Volume, by material and method

### C2H2N6 (P21/c)
| source | value | notes |
|---|---|---|
| r2SCAN+rVV10 | 9.35 Å³/atom | calculated |
| measured | 9.93 Å³/atom | 298 K, diffraction |

### C4H4CuN3O3 (Pnma)
| source | value | notes |
|---|---|---|
| r2SCAN+rVV10 | 10.01 Å³/atom | calculated |
| measured | 10.56 Å³/atom | 293 K, diffraction |

### Ba19In9N9 (C2/m)
| source | value | notes |
|---|---|---|
| r²SCAN | 31.41 Å³/atom | calculated |
| r2SCAN+rVV10 | 30.57 Å³/atom | calculated |
| measured | 31.00 Å³/atom | 293 K, diffraction |

### C6H5K2NaO7 (P-1)
| source | value | notes |
|---|---|---|
| r2SCAN+rVV10 | 10.76 Å³/atom | calculated |
| measured | 11.25 Å³/atom | 300 K, diffraction |

### TbHP4O12 (P21/c)
| source | value | notes |
|---|---|---|
| r²SCAN | 12.89 Å³/atom | calculated |
| measured | 12.79 Å³/atom | 293 K, diffraction |

### C16H13F6N5O (P1)
| source | value | notes |
|---|---|---|
| r2SCAN+rVV10 | 9.28 Å³/atom | calculated |
| measured | 9.74 Å³/atom | 100 K, diffraction |

### CsCu3O2 (P-3m1)
| source | value | notes |
|---|---|---|
| PBE | 22.44 Å³/atom | calculated |
| PBE+U | 22.28 Å³/atom | calculated |
| PBEsol | 20.47 Å³/atom | calculated |
| r2SCAN+U | 20.88 Å³/atom | calculated |
| HSE06 | 22.55 Å³/atom | calculated |
| measured | 21.65 Å³/atom | diffraction |

### C4H14Cl4N2Sn (P21/c)
| source | value | notes |
|---|---|---|
| r2SCAN+rVV10 | 11.19 Å³/atom | calculated |
| measured | 11.67 Å³/atom | 202 K, diffraction |

### BaMg2Sb2 (P-3m1)
| source | value | notes |
|---|---|---|
| r²SCAN | 32.57 Å³/atom | calculated |
| LDA | 30.63 Å³/atom | calculated |
| PBE | 32.97 Å³/atom | calculated |
| PBEsol | 31.64 Å³/atom | calculated |
| HSE06 | 32.4 Å³/atom | calculated |
| measured | 31.92 Å³/atom | diffraction |

### CuGa2O(SeO3)3 (Pmna)
| source | value | notes |
|---|---|---|
| r²SCAN | 13.21 Å³/atom | calculated |
| r2SCAN+U | 13.18 Å³/atom | calculated |
| measured | 13.09 Å³/atom | 173 K, diffraction |

### monoclinic ZnSiO3 pyroxene
| source | value | notes |
|---|---|---|
| r²SCAN | 11.09 Å³/atom | calculated |
| r2SCAN+rVV10 | 10.88 Å³/atom | calculated |
| measured | 11.05 Å³/atom | diffraction |
| measured | 11.05 Å³/atom | diffraction |

### EuCuO2 (R-3m)
| source | value | notes |
|---|---|---|
| SevenNet-l3i5 (machine-learned potential) | 17.01 Å³/atom | calculated |
| r²SCAN | 16.37 Å³/atom | calculated |
| PBE | 16.86 Å³/atom | calculated |
| PET-OMat-S (machine-learned potential) | 16.95 Å³/atom | calculated |
| r2SCAN+U | 16.33 Å³/atom | calculated |
| measured | 16.23 Å³/atom | diffraction |